rutile SnO2 (P42/mnm): theory against experiment

Density: calculated: rev-vdW-DF2 6.75 g/cm³; r²SCANh 6.98 g/cm³; DFT (PBE) 6.627 g/cm³; r²SCAN+rVV10 6.95 g/cm³; B3LYP 6.75 g/cm³; DFT (PBEsol) 6.83 g/cm³; DFT-LDA 6.993 g/cm³; HSEsol 7.09 g/cm³; HSE06+D3 7.06 g/cm³; hybrid DFT (HSE06) 6.94 g/cm³; r²SCAN+U 6.9 g/cm³; DFT (r2SCAN) 6.9 g/cm³ | expt.: 6.99 g/cm³ (cassiterite, pure material); 6.95 g/cm³ (298 K); 7 g/cm³ (288 to 298 K); 6.85 g/cm³ (rutile)
Static dielectric constant: calculated: DFT (PBEsol) 12.5; r²SCAN+D3(BJ)-ATM 11.1; DFT (PBE) 13; r²SCAN+D4 11.1; hybrid DFT (HSE06) 11; BLYP 13.5; r²SCAN+rVV10 11.1; RPBE 13.5; PBE+D3 12.7; DFT-LDA 12; PBE0 11; r²SCAN0 10.3; DFT (r2SCAN) 11.1; revPBE+D3 12.7 | expt.: 14 (cassiterite, natural mineral grains); 12.6; 9 (ceramic)
Volume: calculated: RPBE 12.88 Å³/atom; DFT-LDA 11.89 Å³/atom; DFT (PBEsol) 12.21 Å³/atom; AM05+SOC 12.24 Å³/atom; PBE0 12.01 Å³/atom; r²SCAN+D3(BJ)-ATM 12.03 Å³/atom; LAK 12.23 Å³/atom; PET-MAD-S 1.6 (machine-learned potential) 12.08 Å³/atom; CHGNet 0.3.0 (machine-learned potential) 12.59 Å³/atom; hybrid DFT (HSE06) 12.02 Å³/atom; MACE-MPA-0 (machine-learned potential) 12.53 Å³/atom; SevenNet-0+D3(BJ) (machine-learned potential) 12.39 Å³/atom; DFT (PBE) 12.62 Å³/atom; PBE+D3 12.66 Å³/atom | expt.: 11.97 Å³/atom (diffraction); 11.92 Å³/atom (diffraction)